double perovskite LiBa2ReO6
functional: HSE06+BSE
lowest direct exciton binding energy: 1.247 eV
lowest bright exciton energy: 2.572 eV

TiTa2AlC2 [P6_3/mmc, hexagonal], on the lattice of TiMo2AlC2
functional: HISS
DOS near E_F (about ±0.4 eV): 0.209 states/eV per atom

HgSbP [R3m, rhombohedral], on the lattice of HgAsP
functional: HSE06
computed band gap E_g: 0.0 eV

orthorhombic lanthanum indate [Pnma, orthorhombic]
functional: r²SCAN
static relative permittivity: 25
measured: static permittivity 23.7 (orthorhombic perovskite, single crystal)

ordered InP0.6As0.2Sb0.2 [Cm, monoclinic], +1.5% biaxial strain in the (001) plane
functional: PBEsol
computed band gap E_g: 0.0 eV

CaYIr4 [F-43m, cubic]
functional: PET-MAD-S 1.6 (machine-learned potential)
bulk elastic modulus: 180 GPa

L12 MnPt3 [Pm-3m, cubic]
functional: PBEsol+SOC
magnetic moment per atom: 1.0 μB per atom
measured: saturation moment per atom 1.01 μB (Cu3Au type, 0 K, ordered state)

2H-WS2 [P63/mmc], +0.75% uniaxial strain along [11-20]
functional: DD-r2SCANH
computed band gap E_g: 1.5 eV
measured: unstrained WS2 (2H, P63/mmc): band gap 1.35 eV